{"formula": "CuKNpS3", "sg": "Cmcm, No. 63", "xc": "r2SCAN", "volume [A^3/atom]": 23.8, "observed": "volume = 23.42 Å³/atom (296 K, diffraction)"}
{"formula": "Au4Te3Tl3", "sg": "P21/m, No. 11", "xc": "r2SCAN+rVV10", "volume [A^3/atom]": 28.4}
{"formula": "AgSn3SbTe5", "sg": "R3m", "xc": "r2SCAN+rVV10", "volume [A^3/atom]": 30.3}
{"formula": "CuEu2O4", "sg": "I4/mmm, No. 139", "xc": "r2SCAN", "volume [A^3/atom]": 12.9}
{"formula": "silver tricyanomethanide (AgC4N3)", "sg": "Ima2, No. 46", "xc": "r2SCAN+rVV10", "volume [A^3/atom]": 14.8}
{"formula": "B-type ytterbium oxide", "xc": "r2SCAN+rVV10", "volume [A^3/atom]": 12.8, "observed": "Yb2O3 (Ia-3): volume = 14.18 Å³/atom (diffraction)"}
{"formula": "barium sulfate (BaSO4)", "sg": "I41/amd, No. 141", "xc": "HSE06", "volume [A^3/atom]": 14.5, "observed": "BaSO4 (Pnma): volume = 14.45 Å³/atom (diffraction)"}
{"formula": "Ir2LuSi", "sg": "R-3m, No. 166", "xc": "PBE", "volume [A^3/atom]": 16.6}
{"formula": "ClF4NRe", "sg": "P-1, No. 2", "xc": "r2SCAN+rVV10", "volume [A^3/atom]": 15.6}
{"formula": "B2BiO6Sb", "sg": "P1, No. 1", "xc": "r2SCAN", "volume [A^3/atom]": 13.2}
{"formula": "RuSiTa", "sg": "Pnma, No. 62", "xc": "PBE", "volume [A^3/atom]": 14.8}
{"formula": "Ba4PbBr10", "sg": "Immm", "xc": "r2SCAN+rVV10", "volume [A^3/atom]": 36.5}
{"formula": "GdNaO2", "sg": "I41/amd, No. 141", "xc": "r2SCAN", "volume [A^3/atom]": 14.2, "observed": "volume = 14.28 Å³/atom (diffraction)"}
{"formula": "silver orthovanadate (Ag3VO4)", "sg": "C2/c, No. 15", "xc": "r2SCAN", "volume [A^3/atom]": 14.4, "observed": "volume = 14.58 Å³/atom (100 K, diffraction)"}
{"formula": "CoF6Mg", "sg": "P21/c, No. 14", "xc": "r2SCAN+U", "volume [A^3/atom]": 11.5}
{"formula": "BeFeF4", "sg": "Cmcm", "xc": "PBE", "volume [A^3/atom]": 12.2}